Simulation summary

According to HSE06, trigonal CoCuIn$_{3}$ (space group P3m1) has a calculated band gap of 0.00 eV.
According to PBEsol, orthorhombic ordered In$_{0.4}$Ga$_{0.6}$P$_{0.4}$As$_{0.6}$ (space group Imm2) (-1% biaxial strain in the (001) plane) has a calculated band gap of 0.30 eV.
At the LDA level, trigonal LaSc$_{2}$LuO$_{6}$ (space group P3m1) shows a calculated band gap of 3.42 eV.
According to TASK, κ-Co$_{3}$AlC has a calculated band gap of 0.00 eV.
According to HSE06, rhombohedral BaB$_{2}$PbO$_{6}$ (space group R$\bar{3}$) (+1% biaxial strain in the (10-10) plane) has a calculated band gap of 3.46 eV.
At the HSE06 level, tetragonal Ni$_{4}$AuGa$_{3}$ (space group P4/mmm) shows a calculated band gap of 0.00 eV.
At the mTASK level, orthorhombic AlB$_{2}$P$_{2}$As (space group Imm2) (+1% biaxial strain in the (100) plane) shows a calculated band gap of 0.78 eV.
According to r2SCAN, cubic W$_{3}$Ir (space group Pm$\bar{3}$n) (on the lattice of Cr3Ir) has a calculated band gap of 0.00 eV. As measured, unstrained W3Ir (phase not stated) has a band gap of 0 eV (a metal, no gap).
At the PBEsol+D3 level, hexagonal CdS shows a calculated band gap of 1.36 eV. Experimentally, it has a band gap of 2.42 eV.
According to HSE06, tetragonal ordered Sn$_{0.9}$Si$_{0.1}$ (space group I$\bar{4}$) has a calculated band gap of 0.00 eV.
At the r2SCAN level, IrW3O8 (space group Immm) shows a calculated band gap of 0.00 eV.
At the r2SCAN+D3(BJ)-ATM level, Mo6RhAg (space group Pm-3) shows a calculated band gap of 0.00 eV.
According to rev-vdW-DF2, trigonal Be$_{3}$Zn$_{3}$S$_{5}$Se (space group P3m1) (+2% biaxial strain in the (0001) plane) has a calculated band gap of 2.28 eV.
According to HSE06, tetragonal Ag$_{2}$HgSbTe$_{4}$ (space group I$\bar{4}$2m) has a calculated band gap of 0.00 eV.
At the HSE06 level, CaMg2P2O8 (space group P-3) (on the lattice of SrMg2P2O8) shows a calculated band gap of 6.53 eV.
At the TASK level, wurtzite ZnO (space group P63mc) (+0.8% biaxial strain in the (10-10) plane) shows a calculated band gap of 2.01 eV. In experiments on unstrained ZnO (P63mc), the band gap is 3.2 eV (300 K).
According to LDA, monoclinic Ag$_{2}$HgSiSeTe$_{3}$ (space group Cm) (remark: doubtful: the gap is so narrow that the bands may be crossed or inverted) has a calculated band gap of 0.07 eV.
According to WC, rhombohedral BaB$_{2}$HfO$_{6}$ (space group R$\bar{3}$) has a calculated band gap of 4.70 eV.
At the M06-SX level, triclinic In$_{4}$AlGaP$_{4}$Sb$_{2}$ (space group P1) (on the lattice of In4AlGaAs4Sb2) shows a calculated band gap of 0.49 eV.
At the GW (G0W0@r2SCAN) level, Cd5SSe4 (space group R3m) shows a calculated band gap of 1.45 eV.
According to PBEsol, orthorhombic ordered SrSe$_{0.8}$Te$_{0.2}$ (space group Immm) (+1.2% uniaxial strain along [001]) has a calculated band gap of 1.76 eV.
At the N12 level, hexagonal LuAuGe (space group P6$_{3}$mc) (+1% uniaxial strain along [1-100]) shows a calculated band gap of 0.00 eV.
According to GW (G0W0@r2SCAN), monoclinic ordered Cs$_{2}$SiAs$_{1.5}$P$_{0.5}$ (space group Cm) has a calculated band gap of 2.22 eV.
At the HSE06 level, trigonal ordered Hf$_{0.5}$Zr$_{1.5}$SnN (space group P3m1) shows a calculated band gap of 0.00 eV.
At the r2SCAN level, monoclinic Ba$_{3}$Mg$_{2}$As$_{4}$ (space group C2/m) (at 6 GPa) shows a calculated band gap of 0.00 eV.
At the HISS level, ScPt2Cd (space group I-4m2) (on the lattice of ScPt2In) shows a calculated band gap of 0.00 eV.
At the PBEsol level, tetragonal ordered Zn$_{0.8}$Cd$_{0.2}$S (space group I$\bar{4}$m2) shows a calculated band gap of 1.73 eV. Measurements on Zn0.8Cd0.2S (alloy, F-43m) find a band gap of 3.25 eV (film, 190 nm, optical absorption).
According to HSE12s, orthorhombic ordered Na$_{2}$LiP$_{0.5}$Sb$_{0.5}$ (space group Amm2) has a calculated band gap of 1.24 eV.
At the GW (G0W0@HSE06) level, tetragonal AgIn$_{2}$AsS$_{2}$ (space group I$\bar{4}$m2) (at 1 GPa) shows a calculated band gap of 0.97 eV.
At the r2SCAN level, AlBAsSb (space group R3m) shows a calculated band gap of 0.00 eV.
At the HSE06 level, wurtzite GaN (space group P6$_{3}$mc) (+2.4% uniaxial strain along [1-100]) shows a calculated band gap of 3.04 eV. When unstrained GaN (wurtzite, P63mc) is measured, the band gap is 3.42 eV (300 K).
At the r2SCAN+rVV10 level, rhombohedral SnZnSe$_{2}$ (space group R3m) shows a calculated band gap of 0.75 eV.